lutetium bismuth molybdenum oxide Lu7BiMo4O24 (C2) / r²SCAN+U / atomic volume: 12.4 Å³ per atom
Ca4LaBiTa2O12 (R3) / r²SCAN / atomic volume: 14.0 Å³ per atom
potassium aluminum telluride KAlTe2 (I4/mcm) / r²SCAN+rVV10 / atomic volume: 31.7 Å³ per atom
LuYCo4 intermetallic (P-3m1), spin polarization neglected / r²SCAN / atomic volume: 14.3 Å³ per atom
neodymium cadmium sulfide Nd4Cd15S21 (Cm) / r²SCAN / atomic volume: 26.3 Å³ per atom
Zr2Sn intermetallic (I4/mcm) / r²SCAN / atomic volume: 22.9 Å³ per atom
BaNaAsS3 (P-3) / r²SCAN+D3 / atomic volume: 25.9 Å³ per atom
baddeleyite-type TiO2 (P21/c) / r²SCAN / atomic volume: 9.6 Å³ per atom; vs measured: volume 8.68 Å³/atom (diffraction)
SiPF7 (P2_13) / r²SCAN+rVV10 / atomic volume: 14.4 Å³ per atom
cadmium beryllium telluride CdBe2Te3 (Cc) / r²SCAN+rVV10 / atomic volume: 25.8 Å³ per atom
Ag2NiTeO6 (R3) / r²SCANh / atomic volume: 12.3 Å³ per atom
yttrium cadmium scandium oxide YCdScO4 (Pnma) / r²SCAN / atomic volume: 12.5 Å³ per atom